First-principles data

At the LDA level, ScGeSbTe4 in No. 160 (-1% biaxial strain in the (0001) plane) (remark: doubtful) shows a density of states within about 0.2 eV of the Fermi level of 0.088 states/eV per atom.

According to GGA-PBEsol, CdMnSeTe in Cm has a largest spin moment on one atom of 4.311 μB.

At the PBE+D3(BJ) level, VSSe in No. 186 shows a density of 5.109 g/cm³, a mean distance to the nearest neighbour of 2.376 Å, a lattice constant a of 3.208 Å, a lattice constant c of 11.81 Å and a mean distance from the V site to its 6 nearest neighbours of 2.401 Å.

At the GFN1-xTB (tight binding) level, NbWS4 in No. 187 shows a volume of 16.8 Å³ per atom.

At the rev-vdW-DF2 level, SnGeTe2 in No. 31 shows a density of 6.184 g/cm³, a mean distance to the nearest neighbour of 2.887 Å, a lattice constant a of 4.316 Å, a lattice constant b of 11.95 Å, a lattice constant c of 4.649 Å and a mean distance from the Te site to its 3 nearest neighbours of 2.914 Å.

At the LDA level, NbW2 in No. 139 shows a calculated band gap of 0.00 eV.

At the GGA-PBE level, WTiO4 in No. 65 (+2% biaxial strain in the (010) plane) shows a lattice constant a of 6.811 Å, a lattice constant b of 6.858 Å, a lattice constant c of 2.926 Å, a density of 7.186 g/cm³, a mean distance to the nearest neighbour of 2.010 Å and a shortest distance from O to its first shell of neighbours of 2.002 Å.

At the GW (G0W0@PBEsol) level, GeSi3 in P-4m2 (+1.5% biaxial strain in the (100) plane) shows a calculated smallest direct gap of 0.977 eV.

At the r²SCAN level, Hf2SnSiO8 in No. 119 (-1% biaxial strain in the (001) plane) shows a lattice constant a of 6.612 Å, a lattice constant c of 6.420 Å, a density of 7.476 g/cm³, a mean distance to the nearest neighbour of 1.827 Å, a shortest distance from Sn to its first shell of neighbours of 1.908 Å and a longest distance from Sn to its first shell of neighbours of 1.908 Å.

According to PET-OMat-S (machine-learned potential), MoWO6 in No. 123 (+1.5% biaxial strain in the (001) plane, other dimensions held) has an energy relative to the unstrained cell of 11.20 meV/atom and a mean in-plane stress, positive in tension of 8.219 GPa.

In the lab, AgGaO2 (Pna21) shows a volume of 13.59 Å³/atom (293 K, diffraction). According to GGA-PBE, silver gallium oxide in No. 65 has a volume of 15.2 Å³ per atom.

According to rev-vdW-DF2, lead zirconium oxide in No. 221 (at 5 GPa) (remark: doubtful) has a hole mass (harmonic mean over directions) of 1.569 m_e.

According to LDA, RuNi in No. 123 (-1.5% uniaxial strain along [100]) has a density of states within about 0.2 eV of the Fermi level of 1.333 states/eV per atom, a mean Fermi velocity of 3.778 10⁵ m/s, an energy relative to the unstrained cell of 2.589 meV/atom and a uniaxial stress, positive in tension of -4.955 GPa.

Measurements on unstrained RbCl (rocksalt, Fm-3m) find a band gap of 8.2 eV (80 K, direct, Γ15(3/2)-Γ1 interband threshold, optical absorption). At the GGA-PBEsol level, rubidium chloride in No. 225 (on the lattice of KCl) shows a calculated smallest direct gap of 5.395 eV.

At the LDA level, a 2D sheet of GeBi2Se2Te2 (remark: doubtful) shows an electron affinity of 5.54 eV.

At the GGA-PBE level, NiAuIn in No. 194 (on the lattice of NiCoIn) shows a magnetic moment of 0.00 μB per atom.

According to GW (G0W0@PBE), K2ClI in No. 123 (at 1 GPa) has a calculated smallest direct gap of 5.670 eV.

At the rev-vdW-DF2 level, PbMgSe2 in No. 187 (remark: doubtful) shows a density of states within about 0.2 eV of the Fermi level of 0.243 states/eV per atom.

As measured, unstrained TiO2 (anatase, I41/amd) has a hole mass of 0.8 m_e. At the GGA-PBEsol level, brookite titania (+1% biaxial strain in the (001) plane) shows a hole mass (harmonic mean over directions) of 1.495 m_e.

As measured, Co (Fm-3m) has a saturation moment per atom of 1.7 μB (close-packed cubic). According to GGA-PBEsol, Co in Fm-3m has a magnetic moment of 1.63 μB per atom.

At the PET-MAD-S 1.6 (machine-learned potential) level, perovskite SrTaNO2 in No. 140 shows a shear modulus (Hill average) of 122.2 GPa, a Young's modulus (Hill average) of 298.5 GPa, an energy relative to the C2/m structure of 34.25 meV/atom, a Poisson's ratio (Hill average) of 0.222, a longitudinal speed of sound in a polycrystal of 6.511 km/s and a transverse speed of sound in a polycrystal of 3.893 km/s.

At the r²SCAN level, CdSc4Te7 in No. 164 (on the lattice of GeSc4Te7) shows a calculated smallest direct gap of 1.389 eV.

At the CHGNet 0.3.0 (machine-learned potential) level, Ga3NAs2 in No. 119 shows a lowest optical phonon at the zone centre (negative if imaginary) of 41.23 cm⁻¹.

According to GGA-PBEsol, Cs2NaAuCl6 in No. 139 (+1.2% biaxial strain in the (110) plane) (remark: doubtful) has a hole mass (harmonic mean over directions) of 2.302 m_e.

According to MACE-MPA-0 (machine-learned potential), Ni4GeSi3 in No. 6 (-0.75% uniaxial strain along [001]) has a volume of 12.5 Å³ per atom.

According to HSE06, In3GaN4 in Pm has a calculated smallest direct gap of 0.876 eV.

According to GGA-PBE, Pb2TeS in No. 166 has a volume of 30.9 Å³ per atom.

At the optB88-vdW level, KCuF2 in No. 123 (remark: doubtful; without LO-TO splitting) shows a highest zone-center phonon of 310 cm⁻¹.

According to GGA-PBEsol, GdPt4In in No. 216 has a lattice constant a of 7.555 Å, a density of 16.21 g/cm³, a mean distance to the nearest neighbour of 2.819 Å, a shortest distance from Gd to its first shell of neighbours of 3.133 Å and a longest distance from Gd to its first shell of neighbours of 3.271 Å.

At the AM05 level, Ge3Si3N8 in P-6 (-2.25% biaxial strain in the (0001) plane, other dimensions held) (remark: doubtful) shows a hole mass (harmonic mean over directions) of 1.691 m_e.

According to GGA-PBEsol, Ba2PbSnO6 in No. 123 (+1% biaxial strain in the (001) plane) has a volume of 15.1 Å³ per atom.

In the lab, Sc3InB (Pm-3m) at ambient pressure shows a volume of 18.96 Å³/atom (diffraction). According to CHGNet 0.3.0 (machine-learned potential), antiperovskite Sc3InB in Pm-3m (at 6 GPa) has a volume of 18.9 Å³ per atom.